First-principles data

WP (Fm-3m) by hybrid DFT (HSE06) -> calculated band gap 0.00 eV; vs measured: WP (B31, Pnma): band gap 0 eV (a metal, no gap)
NiHf₂Si₂ (C2/m), -2.4% biaxial strain in the (001) plane by hybrid DFT (HSE06) -> calculated band gap 0.00 eV
Pb₄MgS₃Se₂ (R3m) by DFT-PBEsol -> hole mass (harmonic mean over directions) 0.790 m_e
Co₃Ru₅ (Im-3m) by MS-B86bl (remark: doubtful) -> magnetic moment 1.35 μB per atom
SnVW₂Se₈ (P3m1) by TM -> magnetic moment 0.10 μB per atom
RhCoMnHf (F-43m), +1% uniaxial strain along [001] by DFT (r2SCAN) -> density 11.03 g/cm³, mean distance to the nearest neighbour 2.684 Å, shortest distance from Hf to its first shell of neighbours 2.684 Å, longest distance from Hf to its first shell of neighbours 2.684 Å, mean transverse strain -0.396 %
MgEuSb (I4/mmm) by MACE-MPA-0 (machine-learned potential) (remark: without LO-TO splitting) -> highest zone-center phonon 200 cm⁻¹
spinel zinc gallium oxide (Fd-3m), +1.6% uniaxial strain along [001] by vdW-DF3-opt1 -> electron effective mass 0.23 electron masses
Pb₄Na₂Rb₂SbAs₃ (Cm), +2% biaxial strain in the (001) plane by hybrid DFT (HSE06) -> longest distance from Pb to its first shell of neighbours 2.984 Å, strain normal to the (001) plane -1.087 %
C8H10N2O6 (P1), at 4.5 GPa by r²SCAN+D3(BJ) -> volume 7.5 Å³ per atom; vs measured: C8H10N2O6 (P1) at ambient pressure: volume 9.63 Å³/atom (293 K, diffraction)
MnNa₃O₄ (I-42m) by PBEsol+U -> magnetic moment 0.25 μB per atom
WNi3AlGa (P4mm) by PET-OMat-S (machine-learned potential) -> volume 12.5 Å³ per atom
Ga₃Al₃Ag₂Fe (P-62m) by MS-B86bl (remark: doubtful: it includes the strain energy of another functional's geometry) -> formation energy -0.06 eV per atom
RbMgSb (P4/nmm) by DFT (r2SCAN) -> bulk modulus 23 GPa
ZnMgSe₂ (P-6m2), +2% uniaxial strain along [0001] by DFT (LDA) -> lowest optical phonon at the zone centre (negative if imaginary) -103.0 cm⁻¹
MoWNbTe₆ (P3m1) by r²SCAN+SOC -> density of states within about 0.2 eV of the Fermi level 0.365 states/eV per atom